Crystal, Space group, Method, Calculated bandgap [eV], measured
cubic TlTaXeCl₆, "F-43m, #216", DFT-HSE06, 3.53, -
hexagonal BaPt, "P6₃/mmc, #194", r2SCAN+rVV10, 0.00, -
monoclinic CrTiF₅, "C2/m, #12", DFT-PBE, 0.00, -
Ruddlesden-Popper barium orthoplumbate, "I4/mmm, #139", DFT-HSE06, 2.43, "band gap = 1.45 eV (powder, diffuse reflectance)"
iron phosphate-II, -, DFT-HSE06, 3.42, -
kesterite CZTSe, "I-4, #82", DFT-HSE06, 0.88, band gap = 1.0 eV
YWC2, Pnma, DFT-PBE, 0.00, -
Fe2HfSi, Fm-3m, DFT-r2SCAN, 0.76, -
triclinic KRa₂Nb₃O₁₀, "P1, #1", DFT-HSE06, 3.40, -
orthorhombic Li₄CuAlSe₄, "I222, #23", r2SCANh, 3.45, -
hexagonal KCoAsO₄, "P6₃, #173", r2SCAN+U, 3.10, -
orthorhombic ReCoOsB₂, "Imm2, #44", DFT-r2SCAN, 0.00, -
MgCd(SeO3)2, P21/c, DFT-HSE06, 5.22, -
triclinic Ba₂AgAlS₄, "P-1, #2", DFT-HSE06, 3.49, -
RbLi2YF6, P21/m, DFT-r2SCAN, 6.71, -
trigonal LiAlP₂S₆, "P312, #149", r2SCAN+rVV10, 2.53, -